DFT results

At the DFT (PBEsol) level, Pb₆Sn₂Te₅S₃ (Cm, No. 8) shows a volume of 30 Å³ per atom.
In the lab, SnO2 (P42/mnm) shows a volume of 11.91 Å³/atom (diffraction). According to MACE-MPA-0 (machine-learned potential), SnO₂ (Fd3̄m, No. 227) has a volume of 15 Å³ per atom.
At the DFT (PBEsol) level, CoPtNi₂Al₂ (P4mm, No. 99) shows a volume of 12 Å³ per atom.
At the EAM (force field) level, Pt₄Ag (C2/m, No. 12) shows a volume of 15 Å³ per atom.
According to DFT (r2SCAN), V₂Mo₁₃ (P1̄, No. 2) has a volume of 15 Å³ per atom.
At the DFT (PBEsol) level, Ti₄Pd₂SiGe₃ (Amm2, No. 38) shows a volume of 15 Å³ per atom.
According to PET-OMat-S (machine-learned potential), RuPt₈ (I4/mmm, No. 139) has a volume of 15 Å³ per atom.
According to PBEsol+U, Hf₂FePtSb₂ (I4̄2d, No. 122) has a volume of 19 Å³ per atom.
According to DFT (r2SCAN), WTi₃Mo₂C₆ (C2/m, No. 12) has a volume of 10 Å³ per atom.
According to DFT (r2SCAN), KNa₄I₅ (I4/mmm, No. 139) has a volume of 36 Å³ per atom.
At the DFT (PBEsol) level, CuTa2Sb3 (P-4m2) shows a volume of 19 Å³ per atom.
According to DFT (PBEsol), Ti₃GaC (P4/mbm, No. 127) has a volume of 14 Å³ per atom.
According to PET-OMat-S (machine-learned potential), YInSe₃ (P2₁/m, No. 11) has a volume of 32 Å³ per atom.
According to MACE-MPA-0 (machine-learned potential), YbCo₂Si₂ (Fmmm, No. 69) has a volume of 15 Å³ per atom.
According to MACE-MPA-0 (machine-learned potential), Ti₃Pt₂NiGe₃ (Imm2, No. 44) has a volume of 17 Å³ per atom.
At the DFT (PBEsol) level, NaCeSe₂ (R3̄m, No. 166) shows a volume of 27 Å³ per atom.
According to PET-OMat-S (machine-learned potential), Zr₂Ta₂MoC₅ (Imm2, No. 44) has a volume of 12 Å³ per atom.
According to DFT (r2SCAN), V₄Fe₃CoPt₂Ni₆ (C2, No. 5) has a volume of 12 Å³ per atom.
According to MEAM (force field), Co₃Ni (P6₃/mmc, No. 194) has a volume of 11 Å³ per atom.
At the DFT (r2SCAN) level, Cd4S3Se (Pmn21) shows a volume of 26 Å³ per atom.
At the SOGGA level, ScVIr₆ (P4/mmm, No. 123) shows a volume of 14 Å³ per atom.
According to hybrid DFT (HSE06), Na₂InGaS₄ (I4̄, No. 82) has a volume of 25 Å³ per atom.
At the DFT (PBEsol) level, InGa₄Sb₅ (Imm2, No. 44) shows a volume of 30 Å³ per atom.
According to DFT (PBEsol), BaSc₂S₃ (P3̄m1, No. 164) has a volume of 21 Å³ per atom.